Formula & Space group & Case & Functional & Remark & Result & experiment \\
\hline
In2V2O7 & C2 & - & r2SCAN+U & - & formation energy per atom -2.08 eV atom⁻¹ & - \\
CdTlF$_3$ fluoroperovskite & #221 & - & HSE06 & - & average volume per atom 17.6 Å³ per atom & - \\
AlPd$_2$NaO$_6$ & #63 & - & r2SCAN+rVV10 & - & compression modulus 72 GPa & - \\
Mn$_3$Tl$_9$LiF$_{24}$ & #123 & - & r2SCAN+U & the magnetic order is undecided & magnetic moment per atom 0.08 μB/atom & - \\
RbLiMn2As2 & #129 & - & r2SCAN+rVV10 & - & magnetic moment per atom 0.00 μB/atom & - \\
Sn$_2$AuCu & #164 & - & PBEsol & - & crystallographic density D$_x$ 10.18 g/cm³; density of states at the Fermi level 0.33 per eV per atom & - \\
RbAlS$_2$O$_8$ & #164 & - & DD-r2SCANH with spin-orbit coupling & - & calculated band gap 10.58 eV & - \\
Mn3Fe3W2O12 & P1 & - & r2SCAN+U & - & calculated band gap 1.50 eV & - \\
ZnAgI$_3$ & #8 & - & r2SCAN+rVV10 & - & compression modulus 19 GPa & - \\
EuTiO3 & Pm-3m & - & r2SCAN & - & modulus of elasticity in shear 114.3 GPa; Young's modulus (Y) 287 GPa & Young's modulus = 280 GPa (from the resonant ultrasound elastic moduli of Li et al.) \\
Ga$_2$LaH & #156 & - & PBE & - & average volume per atom 18.1 Å³ per atom & - \\
VHPO$_4$ & #63 & - & r2SCAN+U & - & magnetic moment per atom 0.00 μB/atom & - \\
MgSr$_2$Li & #221 & - & r2SCAN & - & crystallographic density D$_x$ 2.26 g/cm³; signed distance to the hull of all other phases (positive above) 25 meV per atom; atomisation energy per atom 1.74 eV atom⁻¹; density of states at the Fermi level 0.93 per eV per atom & - \\
HeCoF$_3$ & #140 & - & r2SCAN+U fit to orders, Monte Carlo & - & antiferromagnetic ordering temperature T_N by total-energy mapping 542 K & - \\
AuLi$_2$Cl$_3$ & #166 & - & HSE06 & - & calculated min. direct gap 4.65 eV & - \\
AuPt$_4$Ba & #187 & - & r2SCAN & - & crystallographic density D$_x$ 15.56 g/cm³; signed distance to the hull of all other phases (positive above) -9 meV per atom; atomisation energy per atom 5.26 eV atom⁻¹; density of states at the Fermi level 0.62 per eV per atom & - \\
Sc$_3$LiC$_4$ & #71 & - & r2SCAN & - & formation energy per atom -0.47 eV atom⁻¹ & - \\
VMnF$_6$ & #2 & - & r2SCAN+U & - & magnetic moment per atom 0.75 μB/atom & - \\
Co$_2$NbScSb$_2$ & #122 & - & PBE & - & calculated min. direct gap 1.19 eV & - \\
SnMn$_2$Cl$_6$ & #58 & - & r2SCAN+U & - & maximum magnetic moment on an individual atom 4.51 μ_B; magnetization 0.00 T; E(lowest non-FM order) − E(FM) -15 meV per magnetic atom & - \\
OsCoW$_4$ & #97 & - & r2SCAN & - & calculated band gap 0.00 eV & - \\
CoMnB$_2$ & #11 & - & PBE & - & average volume per atom 8.0 Å³ per atom & - \\
MnBa$_3$S$_5$ & #176 & transition: Néel & r2SCAN+rVV10 fit to orders, mean field & - & mean-field T_N from exchange constants fitted to magnetic orderings 292 K & - \\
Na$_5$C$_4$N$_3$ & #44 & - & r2SCAN & - & formation energy per atom -0.26 eV atom⁻¹ & - \\
YLiCs$_2$H$_6$ & #225 & - & r2SCAN & - & crystallographic density D$_x$ 3.34 g/cm³; atomisation energy per atom 2.47 eV atom⁻¹ & - \\
SnTiAl$_2$O$_6$ & #147 & - & r2SCAN+rVV10 & - & modulus of elasticity in shear 51 GPa; Young's modulus (Y) 122 GPa & - \\
SrLuCuS3 & Cmcm & - & PBE & - & average volume per atom 21.3 Å³ per atom & volume = 21.15 Å³/atom (298 K, diffraction) \\
CaCl$_2$O$_8$ & #70 & - & r2SCAN+rVV10 & - & calculated min. direct gap 6.35 eV & - \\
Si4H9Cl5 & P1 & - & r2SCAN+D4 & - & crystallographic density D$_x$ 1.50 g/cm³; signed distance to the hull of all other phases (positive above) 123 meV per atom & - \\
MgBeF4 & Cmcm & - & r2SCAN0 & - & formation energy per atom -3.72 eV atom⁻¹ & - \\
Fe$_2$Ca$_3$O$_5$Br$_2$ & #65 & - & r2SCAN+rVV10 & - & crystallographic density D$_x$ 4.00 g/cm³; signed distance to the hull of all other phases (positive above) 13 meV per atom; atomisation energy per atom 5.22 eV atom⁻¹ & - \\
Bi$_2$O$_3$ & #62 & - & r2SCAN+rVV10 & - & compression modulus 31 GPa & Bi2O3 (alpha, monoclinic, P21/c): bulk modulus = 85.4 GPa (powder, 300 K, high-pressure synchrotron XRD) \\